protoenstatite (MgSiO3), (001) facet; r2SCAN; surface energy 1.29 J/m²
MnPt (P4/mmm); r2SCAN; net moment 0.00 μB per atom
trigonal Nb4C3Br2 (#164); vdW-DF3-opt2; volume 14.7 Å³ per atom
Os2TiAl (Fm-3m); r²SCAN, with independent particles; film's extinction coefficient k at 365 nm 3.45; film's refractive index n at 365 nm 4.34
orthorhombic NaGe3P3 (#26); r²SCAN+rVV10; net moment 0.00 μB per atom
BaCdOS (P63mc); r²SCAN for the defects, against the other code's G0W0 band edges; p-type doping limit above G0W0's valence-band top 1.69 eV; n-type doping limit below G0W0's conduction-band bottom -0.52 eV
chalcopyrite LiInTe2 (I-42d); Meep, on r²SCAN+rVV10 with the gap of HSE06; wire-grid extinction ratio at 248 nm 42.5 dB; wire-grid transmittance at 248 nm 43 %
tetragonal LiZn2GeO4 (#121); PBEsol with the coupling to phonons; Sommerfeld coefficient γ 4.80 mJ/(mol K²)
verbeekite (PdSe2); HSE06; volume 21.2 Å³ per atom [expt.: PdSe2 (Pbca): volume = 21.20 Å³/atom (diffraction)]
AlSiCN (Pmn21); r2SCAN; net moment 0.00 μB per atom
AlMo3O8 (P-1), (001) surface; r2SCAN; work function 3.87 eV
CaSiN2 (I-42d); r2SCAN; net moment 0.00 μB per atom
orthorhombic VF2 (#62); r²SCAN+U; net moment 0.00 μB per atom
tetragonal Ca2AlTaN4(101) surface (#82); r2SCAN (remark: may be polar); surface energy 1.46 J/m²
WRuB4 (P-6m2); r2SCAN; depth of absorption at 30.4 nm by TDDFT 26.0 nm; depth of absorption at 58.4 nm by TDDFT 5.8 nm; reflectance at 30.4 nm by TDDFT 0.75 %; reflectance at 58.4 nm by TDDFT 45.0 %
rhombohedral Mg2Cu3Ge (#166); r2SCAN; bulk modulus 102 GPa